Computed values

HSE06 hybrid DFT run on hexagonal AgAuAl2O4(11-20) surface (P-6m2), 4.3 Å thick finished: calculated lowest direct bandgap = 1.830 eV
HISS+SOC run on monoclinic ScTaO4 (scandium tantalate) (P2/m), isolated sheet, 3-layer-thick film finished: calculated lowest direct bandgap = 5.875 eV
HISS run on orthorhombic LuSeO3Cl (Pnma) finished: calculated lowest direct bandgap = 6.942 eV
HSE06 hybrid DFT run on monoclinic Cd3SeTe2(010) surface (Cc), 13.5 Å thick finished: calculated lowest direct bandgap = 1.896 eV
r2SCAN+rVV10 run on monoclinic CoPS (cobalt phosphosulfide) (P2_1/c), (010) face, 8.0 Å thick (remark: doubtful: the gap is so narrow that the bands may be crossed or inverted) finished: calculated lowest direct bandgap = 0.194 eV
HSE06 hybrid DFT run on orthorhombic NaO (sodium peroxide) (Immm), (010) face, 19.4 Å thick finished: calculated lowest direct bandgap = 3.003 eV
GGA-PBEsol run on tetragonal CdIn2GeAs4(100) surface (I-42m), 9.0 Å thick finished: calculated lowest direct bandgap = 0.387 eV
HSE06 hybrid DFT run on trigonal CaZn2Bi2(10-11) surface (P-3m1), 3.5 Å thick finished: calculated lowest direct bandgap = 1.228 eV
r2SCAN+D3(BJ) run on As4S3Te3 (Cm) finished: calculated lowest direct bandgap = 0.625 eV
HISS run on monoclinic Sn4PtS8Se2 (Cm) finished: calculated lowest direct bandgap = 2.283 eV
HSE06+D3 run on CaSb2F12 (P-1), sheet, 1 layer finished: calculated lowest direct bandgap = 7.611 eV
HSEsol run on Hg2ZnSTe2 (I-4m2), (100) surface, 8.7 Å film finished: calculated lowest direct bandgap = 1.275 eV
HSE06 hybrid DFT run on tetragonal Tl2CdGeS4(100) surface (I-42m), 3.8 Å thick finished: calculated lowest direct bandgap = 1.593 eV
HSE06 hybrid DFT run on trigonal MgCdZnSe3(11-20) surface (P3m1), 10.4 Å thick finished: calculated lowest direct bandgap = 2.703 eV
HISS run on orthorhombic HfGeSi2O8(010) surface (Cmm2), 9.5 Å thick finished: calculated lowest direct bandgap = 5.260 eV
HISS run on Y2ScN3 (Immm), (010) surface, 9.5 Å film finished: calculated lowest direct bandgap = 1.720 eV
HSE06 hybrid DFT run on Sr2GaNbO6 (I4/m), (100) surface, 8.3 Å film finished: calculated lowest direct bandgap = 4.376 eV [experiment: bulk Sr2GaNbO6 (I4/m): band gap = 3.8 eV (powder, diffuse reflectance)]
HISS run on monoclinic MoO2Cl2 (molybdenum dichloride dioxide) (Cc) finished: calculated lowest direct bandgap = 3.658 eV, hole effective mass (harmonic mean over directions) = 2.051 m_e
HSE06@PBE run on KO3Br (R3m), (11-20) surface, 5.9 Å film finished: calculated lowest direct bandgap = 6.085 eV
r2SCAN meta-GGA run on K2NaScF6 (I4/m), (100) surface, 11.9 Å film finished: calculated lowest direct bandgap = 5.674 eV
HSE12 run on rhombohedral AlB3N4 (R3m) finished: calculated lowest direct bandgap = 5.900 eV
vdW-DF3-opt2 run on tetragonal Ag2SiAs2(110) surface (I-42d), 14.4 Å thick finished: calculated lowest direct bandgap = 0.852 eV
HSE06 hybrid DFT run on orthorhombic InAlS2 (Ima2) finished: calculated lowest direct bandgap = 2.247 eV, hole effective mass (harmonic mean over directions) = 0.602 m_e
HSE06 hybrid DFT run on tetragonal CuIn2PSe2(100) surface (I-4m2), 10.3 Å thick finished: calculated lowest direct bandgap = 0.549 eV
rVV10 run on Hf4TiSSe9 (Cm) (remark: doubtful: the gap is so narrow that the bands may be crossed or inverted) finished: calculated lowest direct bandgap = 0.156 eV
r2SCAN meta-GGA run on triclinic LaCoN3(100) surface (P-1), 16.2 Å thick finished: calculated lowest direct bandgap = 0.600 eV
HISS run on tetragonal Fr2AsOF5(100) surface (I4mm), 6.4 Å thick finished: calculated lowest direct bandgap = 6.087 eV
HISS+SOC run on trigonal Ag2HfCl6 (P-31m), isolated sheet, 2-layer-thick film finished: calculated lowest direct bandgap = 4.936 eV
HSE06 hybrid DFT run on Cd3Zn2SeTe4 (R3m), (11-20) surface, 4.4 Å film finished: calculated lowest direct bandgap = 2.856 eV
GGA-PBEsol run on cubic YGaF6(001) surface (Fm-3m), 16.2 Å thick finished: calculated lowest direct bandgap = 5.149 eV
HSE12s run on orthorhombic Pb2CdSSe2(010) surface (Imm2), 8.9 Å thick finished: calculated lowest direct bandgap = 1.370 eV
DFT-LDA run on Cs2Hg3Ge2S8 (P-1), (110) surface, 8.0 Å film finished: calculated lowest direct bandgap = 1.787 eV